First-principles data

1. Pd3As2Se8 in P-3m1, no. 164: r2SCAN+rVV10 volume per atom 26.5 Å³/atom
2. Au2SbAsTe2 in P21/c, no. 14: r²SCAN volume per atom 27.3 Å³/atom
3. AgBe3AlO5 in R3m: r²SCAN volume per atom 8.4 Å³/atom
4. Fe3Cu2Au3 in P4/mmm, no. 123: r²SCAN volume per atom 14.0 Å³/atom
5. Ba3Ag in Pnma, no. 62: r²SCAN volume per atom 50.2 Å³/atom
6. Ti9Ge2N8 in P-3m1: r²SCAN volume per atom 10.6 Å³/atom
7. CaGa2O4 (calcium gallate) in Fd-3m, no. 227: r²SCAN volume per atom 11.7 Å³/atom [experiment: CaGa2O4 (P21/c): volume 13.29 Å³/atom (diffraction)]
8. BaSb2 in P21/m: r2SCAN+rVV10 volume per atom 35.4 Å³/atom
9. CaZn10In in I41/amd, no. 141: r²SCAN volume per atom 16.3 Å³/atom
10. LiMgB3C3 in P6322, no. 182: r²SCAN volume per atom 8.7 Å³/atom
11. Ba3PdSi in R3, no. 146: r²SCAN volume per atom 38.2 Å³/atom
12. Ni6CrO8 in Fm-3m: r2SCAN+U volume per atom 9.7 Å³/atom
13. MgWN2 in P63/mmc, no. 194: r²SCAN volume per atom 9.7 Å³/atom
14. ZnAl2SiN4 in Pmn21: r²SCAN volume per atom 10.3 Å³/atom
15. PoS2 in P-3m1: vdW-DF-cx volume per atom 25.5 Å³/atom
16. PbBrCl in Pnma: r²SCAN volume per atom 28.1 Å³/atom